HfNb2 (Cmcm, orthorhombic) by HSE06 hybrid DFT → calculated band gap 0.00 eV
PuIr3B2 (P6/mmm) by HSE06 hybrid DFT → calculated band gap 0.00 eV
Cl2HfI4Zr (Pm, monoclinic), 2 + 2 superlattice by HSE06+D3(BJ) (remark: doubtful: the cells may differ in a second way, such as a distortion that only some of them made, so their differences needn't come from the stated change) → calculated band gap 0.59 eV
AlPtW (P4/nmm, tetragonal) by DFT (PBEsol) → calculated band gap 0.00 eV
SSeSn (Pc, monoclinic), 2 + 2 superlattice by mBJ → calculated band gap 2.49 eV; vs experimental value: SSeSn (alloy, P-3m1): band gap = 1.59 eV (nanostructure, diffuse reflectance)
1T-LiTiS2 (P-3m1) by HSE06 hybrid DFT → calculated band gap 0.00 eV
Se2Ta, 2D sheet by HSE06+D3(BJ) → calculated band gap 0.00 eV
3R-S2Ta (R3m, rhombohedral) by optB88-vdW → calculated band gap 0.00 eV